DFT results

1. MoSeTe, ultrathin sheet, untwisted bilayer, Se facing a hollow of the other layer: DFT-HSE06 calculated Eg 1.11 eV
2. WO2, ultrathin sheet, bilayer, 180° twist, O above a hollow site: PBE0@PBE calculated Eg 2.67 eV
3. monoclinic InGaAl2O6 (Pm, #6), (2+2) SL: PBE0@PBE calculated Eg 4.98 eV
4. 2H-WSe2: DFT-HSE06 calculated Eg 1.31 eV; vs lab value: band gap = 1.2 eV (indirect)
5. Bi2Se2Te, ultrathin sheet, parallel-stacked bilayer, Se on top of Se: PBE0@PBE calculated Eg 1.99 eV
6. cubic CsCdCl3 (Pm-3m, #221): HSE06@PBE calculated Eg 2.99 eV; vs lab value: CsCdCl3 (P63/mmc): optical gap = 4.75 eV (optical absorption)
7. monoclinic ordered Sn0.5Si0.25Ge0.25 (P2/m, #10), (1+1) SL: DFT-PBEsol calculated Eg 0.00 eV
8. 2H-CuScO2: DFT-HSE06 calculated Eg 3.77 eV; vs lab value: CuScO2 (phase not stated): optical gap = 3.3 eV
9. 4H-ZnS (P6_3mc, #186): PBE0 calculated Eg 3.99 eV; vs lab value: band gap = 3.85 eV (4H)
10. monoclinic Ti2TaNbMo4 (P2/m, #10), (1+1) SL: DFT-PBE calculated Eg 0.00 eV
11. Ru2Co3Ni3 (P-4m2): r²SCAN+rVV10 calculated Eg 0.00 eV
12. ordered In0.5Ga0.5S, ultrathin sheet, two monolayers stacked with a 180° twist, sulfur above indium: PBE+rVV10L calculated Eg 1.40 eV
13. SnS2, ultrathin sheet: DFT-HSE06 calculated Eg 2.43 eV
14. orthorhombic AlGaPAs (Pmm2, #25), (1+1) SL: GW (G0W0@PBE) calculated Eg 1.76 eV
15. FeCoPt2B4 (Pm): vdW-DF-cx calculated Eg 0.00 eV
16. hexagonal La2O3 (P-3m1, #164): GW (G0W0@PBEsol) calculated Eg 5.41 eV; vs lab value: band gap = 6.0 eV